With r2SCAN+U, we obtain for SrNiO$_{2}$ [Cmcm, no. 63] (spin polarization neglected) a volume per atom of 13.8 Å³/atom. In the lab, SrNiO2 (Cmcm) shows a volume of 14.34 Å³/atom (diffraction). Calculations on Mn$_{2}$As [Pm, no. 6] with r²SCAN yield a volume per atom of 15.3 Å³/atom. In experiments on Mn2As (P4/nmm), the volume is 14.86 Å³/atom (diffraction). With GGA-PBE, we obtain for K$_{4}$PdSn$_{4}$ [C2/c, no. 15] a volume per atom of 36.4 Å³/atom. With r2SCANh, we obtain for CdGeN2 [Pna21] a volume per atom of 13.0 Å³/atom. With r²SCAN, we obtain for K$_{9}$Pb [R$\bar{3}$, no. 148] a volume per atom of 68.7 Å³/atom. With r²SCAN, we obtain for NaSbO$_{3}$ [R$\bar{3}$c, no. 167] a volume per atom of 11.4 Å³/atom. Experiment gives NaSbO3 (R-3) a volume of 12.92 Å³/atom (diffraction). Calculations on LaCu$_{5}$As$_{3}$ [Cmcm, no. 63] with r²SCAN yield a volume per atom of 16.4 Å³/atom. With r²SCAN, we obtain for BePdF$_{6}$ [P$\bar{1}$, no. 2] a volume per atom of 11.9 Å³/atom. With r²SCAN, we obtain for α-WB a volume per atom of 10.4 Å³/atom. Measurements on WB (I41/amd) find a volume of 10.27 Å³/atom (diffraction). Calculations on BiRuTcO$_{6}$ [R3, no. 146] with r²SCAN yield a volume per atom of 12.6 Å³/atom. Calculations on hexagonal elpasolite Cs$_{2}$NaAlF$_{6}$ with r²SCAN yield a volume per atom of 16.3 Å³/atom. As measured, it has a volume of 16.46 Å³/atom (diffraction). With rev-vdW-DF2, we obtain for IrSeI [Pnma, no. 62] a volume per atom of 23.7 Å³/atom. With r2SCAN+U+rVV10, we obtain for CoWCl$_{5}$ [C2/m, no. 12] a volume per atom of 22.9 Å³/atom. Calculations on MnNi$_{6}$In [P$\bar{6}$m2, no. 187] with r²SCAN yield a volume per atom of 12.0 Å³/atom. With r2SCAN+U, we obtain for Cd$_{2}$MnO$_{3}$ [P31m, no. 157] a volume per atom of 15.3 Å³/atom. Calculations on FeF$_{5}$ [Cmcm, no. 63] with r2SCAN+U yield a volume per atom of 14.6 Å³/atom. Calculations on Cu2CdGeTe4 [I-42m] with HSEsol yield a volume per atom of 27.8 Å³/atom. With r²SCAN, we obtain for RbRaBr$_{3}$ [Pnma, no. 62] a volume per atom of 40.1 Å³/atom. Calculations on Mg$_{2}$TaN$_{3}$ [Imm2, no. 44] with GGA-PBE yield a volume per atom of 10.6 Å³/atom. Calculations on KAlO$_{2}$ [P4$_{1}$2$_{1}$2, no. 92] with r²SCAN yield a volume per atom of 14.6 Å³/atom. As measured, KAlO2 (Pbca) has a volume of 14.35 Å³/atom (diffraction). With HSEsol, we obtain for CuAlPN$_{3}$ [C222$_{1}$, no. 20] a volume per atom of 9.6 Å³/atom. With r2SCAN+U, we obtain for NiMnTi2O6 [P1] a volume per atom of 10.5 Å³/atom. Calculations on Zr(HPO$_{3}$)$_{2}$ [P$\bar{3}$, no. 147] with r2SCAN+rVV10 yield a volume per atom of 12.3 Å³/atom. In the lab, Zr(HPO3)2 (P-3m1) shows a volume of 12.89 Å³/atom (diffraction). With r²SCAN, we obtain for Nb2V3Ir [R-3m] a volume per atom of 15.2 Å³/atom. With r2SCAN+rVV10, we obtain for RbMn2ScS4 [Cmme] a volume per atom of 27.7 Å³/atom. With r²SCAN, we obtain for Ti$_{2}$Ga$_{2}$Al$_{3}$Ge [P4mm, no. 99] a volume per atom of 15.5 Å³/atom. With GGA-PBE, we obtain for YPt$_{2}$Al [R$\bar{3}$m, no. 166] a volume per atom of 18.1 Å³/atom. With GGA-PBE, we obtain for Li$_{2}$CuSb [F$\bar{4}$3m, no. 216] a volume per atom of 15.9 Å³/atom. Calculations on CsTaN$_{2}$Br$_{6}$ [R3m, no. 160] with r2SCAN+rVV10 yield a volume per atom of 30.6 Å³/atom. With GGA-PBE, we obtain for B2 ScPt [Pm$\bar{3}$m, no. 221] a volume per atom of 18.0 Å³/atom. When ScPt (Pm-3m) is measured, the volume is 17.45 Å³/atom (diffraction). With r2SCAN+rVV10, we obtain for Cs$_{3}$Sr$_{2}$MgBi$_{3}$ [Cmme, no. 67] a volume per atom of 45.2 Å³/atom. Calculations on Be$_{2}$GaAlO$_{5}$ [C2, no. 5] with r²SCAN yield a volume per atom of 8.3 Å³/atom.